Simulation summary

We ran DFT-r2SCAN on InScSiGeO7 in C2 (ordered, space group C2, 100% unlike pairs) and found that its theoretical band gap is 3.98 eV. When rhombohedral germanium monoselenide in R3m is calculated with DFT-PBEsol, the theoretical band gap is 0.27 eV. Experiment gives GeSe (Pnma) a band gap of 1.13 eV (single crystal, room-temperature absorption).